Simulation summary

When ReSSe (R3m) is calculated with rVV10, the DOS near E_F (about ±0.2 eV) is 0.926 states/eV per atom, the mean Fermi velocity ⟨v_F⟩ is 2.584 10⁵ m/s, the isotropic shear modulus μ (Hill approximation) is 17.80 GPa, the modulus of elasticity (Hill average) is 47.23 GPa, the elastic constant C11 is 96.26 GPa and the elastic constant C12 is 13.21 GPa. When Cd3AgRu3Co (P4mm) is calculated with DFT-PBE, the DOS near E_F (about ±0.2 eV) is 1.099 states/eV per atom, the spin polarization around the Fermi energy is -3.57 % and the maximum atom-resolved spin moment is 1.571 μB. We ran DFT (r2SCAN) on Nb2Ta3Ru3 (R-3m) (at 12 GPa) and found that its DOS near E_F (about ±0.2 eV) is 0.824 states/eV per atom. We ran DFT (r2SCAN) on SnNi4Zr (F-43m) and found that its DOS near E_F (about ±0.2 eV) is 0.909 states/eV per atom. When AlRhRu2 (P2/m) (pressure: 5 GPa) is calculated with DFT-PBE, the DOS near E_F (about ±0.2 eV) is 1.080 states/eV per atom and the mean Fermi velocity ⟨v_F⟩ is 3.359 10⁵ m/s. When rock-salt ZrN is calculated with DFT (LDA), the DOS near E_F (about ±0.2 eV) is 0.320 states/eV per atom and the mean Fermi velocity ⟨v_F⟩ is 10.51 10⁵ m/s. When Si4GeC3 (P-43m) is calculated with DFT-PBEsol (remark: doubtful), the DOS near E_F (about ±0.2 eV) is 0.118 states/eV per atom. We ran DFT-PBEsol on In4CuAg (I422) and found that its DOS near E_F (about ±0.2 eV) is 0.415 states/eV per atom. We ran DFT (LDA) on Ga4N3Sb (P3m1) (pressure: 0.5 GPa) and found that its DOS near E_F (about ±0.2 eV) is 0.137 states/eV per atom. We ran DFT-PBE on C40 TaSi2 (P6_422) and found that its DOS near E_F (about ±0.2 eV) is 0.365 states/eV per atom, its isotropic shear modulus μ (Hill approximation) is 143.4 GPa, its modulus of elasticity (Hill average) is 341.8 GPa, its elastic constant C11 is 357.1 GPa, its elastic constant C12 is 76.57 GPa and its elastic constant C13 is 86.84 GPa. In experiments on it, the shear modulus is 151 GPa (295 K, resonant ultrasound spectroscopy), the Young's modulus is 359 GPa (295 K, resonant ultrasound spectroscopy), the C11 is 375.3 GPa (resonant ultrasound spectroscopy), the C12 is 78.4 GPa (resonant ultrasound spectroscopy) and the C13 is 90.1 GPa (resonant ultrasound spectroscopy). We ran rev-vdW-DF2 on Ga5PSb4 (P4/mmm) (remark: doubtful) and found that its DOS near E_F (about ±0.2 eV) is 0.494 states/eV per atom. We ran revTPSS on NiCoB (Fmmm) (under biaxial strain of -3.6% in the (100) plane) and found that its DOS near E_F (about ±0.2 eV) is 0.812 states/eV per atom, its spin polarization around the Fermi energy is -36.15 %, its maximum atom-resolved spin moment is 0.762 μB, its E_strain is 40.49 meV atom⁻¹ and its average in-plane stress (σ_xx + σ_yy)/2 (tensile > 0) is -21.92 GPa. We ran r2SCAN+rVV10 on NiCdAu3Se4 (P-43m) and found that its DOS near E_F (about ±0.2 eV) is 0.525 states/eV per atom, its spin polarization around the Fermi energy is 22.41 % and its maximum atom-resolved spin moment is 0.901 μB. We ran WC on CrN (P-6m2) (in the WN lattice) and found that its DOS near E_F (about ±0.2 eV) is 1.012 states/eV per atom, its mean Fermi velocity ⟨v_F⟩ is 2.268 10⁵ m/s, its spin polarization around the Fermi energy is 38.85 % and its maximum atom-resolved spin moment is 0.759 μB. Experiment gives unstrained CrN (orthorhombic, Pnma) an ordered moment of 2.4 μB (for Cr). We ran DFT (r2SCAN) on beta-tin-type InSb (I-4m2) (under biaxial strain of +1.6% in the (001) plane, other dimensions fixed) and found that its DOS near E_F (about ±0.2 eV) is 0.403 states/eV per atom, its mean Fermi velocity ⟨v_F⟩ is 12.21 10⁵ m/s and its average in-plane stress (σ_xx + σ_yy)/2 (tensile > 0) is 2.039 GPa. We ran DFT-PBE on AlMn3 (I4/mmm) (under biaxial strain of -1% in the (001) plane) and found that its DOS near E_F (about ±0.2 eV) is 0.951 states/eV per atom, its mean Fermi velocity ⟨v_F⟩ is 2.618 10⁵ m/s, its spin polarization around the Fermi energy is -47.69 % and its maximum atom-resolved spin moment is 2.426 μB. When LuZnFeO4 (R3m) is calculated with DFT-PBEsol, the DOS near E_F (about ±0.2 eV) is 0.515 states/eV per atom, the spin polarization around the Fermi energy is -83.14 % and the maximum atom-resolved spin moment is 2.552 μB. When NiZrSi2 (P4/mmm) is calculated with DFT-PBE, the DOS near E_F (about ±0.2 eV) is 0.466 states/eV per atom and the mean Fermi velocity ⟨v_F⟩ is 4.794 10⁵ m/s. When AuO2 (Cmcm) (under biaxial strain of +1.5% in the (001) plane) is calculated with DFT (LDA), the DOS near E_F (about ±0.2 eV) is 0.751 states/eV per atom. We ran DFT (r2SCAN) on FeBiO3 (R3c) (remark: not the ground state) and found that its DOS near E_F (about ±0.2 eV) is 0.299 states/eV per atom, its spin polarization around the Fermi energy is -27.62 % and its maximum atom-resolved spin moment is 4.004 μB. In experiments on FeBiO3 (R3c), the ordered moment is 3.9 μB (for Fe, give or take 0.2, including the spin that spreads onto neighbouring oxygen, at 5 K, by inelastic neutron scattering, on a single crystal). When RuZrC (P-62m) (under biaxial strain of +2.4% in the (11-20) plane, other dimensions fixed) is calculated with DFT (r2SCAN), the DOS near E_F (about ±0.2 eV) is 0.461 states/eV per atom. When Sn5CuNi4 (P4/m) is calculated with DFT-PBEsol, the DOS near E_F (about ±0.2 eV) is 0.552 states/eV per atom. When NiS (R3m) (in the NiSe lattice) is calculated with WC, the DOS near E_F (about ±0.2 eV) is 0.625 states/eV per atom. We ran DFT-PBE on gamma′-Ni4N (under biaxial strain of -0.5% in the (110) plane) and found that its DOS near E_F (about ±0.2 eV) is 1.575 states/eV per atom, its spin polarization around the Fermi energy is -60.92 %, its maximum atom-resolved spin moment is 0.708 μB, its E_strain is 0.359 meV atom⁻¹ and its average in-plane stress (σ_xx + σ_yy)/2 (tensile > 0) is -1.152 GPa.